Simulation summary

Crystal  Symmetry  Case  Method  Remark  Result  experiment
α-gallium(III) oxide  -  -  revTPSS  -  calculated smallest direct gap 3.053 eV  smallest direct gap = 5.3 eV (α (corundum))
antiperovskite Er3InN  -  -  r²SCAN  -  density of states within about 0.2 eV of the Fermi level 1.542 states/eV per atom; spin polarisation near the Fermi level -83.41 %; largest spin moment on one atom 2.795 μB  -
In3AlNAs3  Cm  -  HSEsol  -  volume 22.6 Å³ per atom  -
In5P3As2  I-4m2  -  r²SCAN  without LO-TO splitting  highest zone-center phonon 324 cm⁻¹  -
In2Al2GaSb4As  Imm2  -  GGA-PBEsol  -  formation energy -0.11 eV per atom  -
LaZrBiO6  P312  with the lattice vectors of LaZrSbO6  r²SCAN+D3(BJ)-ATM  -  calculated smallest direct gap 2.775 eV  -
Pb2O3 (lead sesquioxide)  R-3  -  r²SCAN  doubtful: it relaxed to a cell whose proportions differ from the given one's by over 8%  volume 17.8 Å³ per atom  Pb2O3 (P21/c): volume = 15.28 Å³/atom (diffraction)
Y2AgC  R-3m  -  MACE-MPA-0 (machine-learned potential)  -  elastic constant C44 26.06 GPa; Poisson's ratio (Hill average) 0.302; longitudinal speed of sound in a polycrystal 4.261 km/s; transverse speed of sound in a polycrystal 2.269 km/s; elastic Debye temperature 271.3 K  -
MgSc2Au  P4/mmm  -  MACE-MPA-0 (machine-learned potential)  -  bulk modulus 68 GPa  -
Nb6InSn  Pm-3  -2% [001] uniaxial strain  r²SCAN  -  density 8.834 g/cm³; mean distance to the nearest neighbour 2.681 Å; shortest distance from Sn to its first shell of neighbours 2.935 Å; longest distance from Sn to its first shell of neighbours 2.968 Å; mean transverse strain 0.770 %  -
SrAl2GaGe  Imm2  -  GGA-PBEsol  -  lowest optical phonon at the zone centre (negative if imaginary) 56.11 cm⁻¹; electron-phonon coupling constant λ 0.504; electrons' mean free path at 300 K 6.847 nm  -
Sc2Si3  Fdd2  -  GGA-PBEsol  -  volume 16.1 Å³ per atom  -